DFT results

Formula  Symmetry  Theory  V/N [Å³/atom]  measured
CsInCl4 (cesium indium chloride)  I4_1/a, no. 88  r2SCAN+rVV10  34.5  -
CuBi intermetallic  Pmma, no. 51  r2SCAN+rVV10  21.6  -
Rh2PdZn9 intermetallic  P4/mmm, no. 123  r2SCAN meta-GGA  13.6  -
Hf5FeRu4 intermetallic  P4/mmm, no. 123  r2SCAN meta-GGA  16.6  -
wolframite-type VFeO4  P2/c, no. 13  r2SCAN+U  9.9  VFeO4 (Cmcm): volume 11.86 Å³/atom (diffraction)
GdHI  R-3m  r2SCAN+rVV10  23.8  -
BaGe3 (barium germanide)  P6_3/mmc, no. 194  r2SCAN meta-GGA  26.1  -
In3Sb5O12  I-43m, no. 217  r2SCAN meta-GGA  14.8  -
LuPtGe  Pnma  r2SCAN meta-GGA  18.5  -
Na3Bi2VSe6 (sodium bismuth vanadium selenide)  C2/m, no. 12  r2SCAN+rVV10  24.6  -
CaNi2Cu  R3m  r2SCAN meta-GGA  16.9  -
C4H10CdCl4F6N2  C2/c  r2SCAN+rVV10  11.9  volume 12.88 Å³/atom (293 K, diffraction)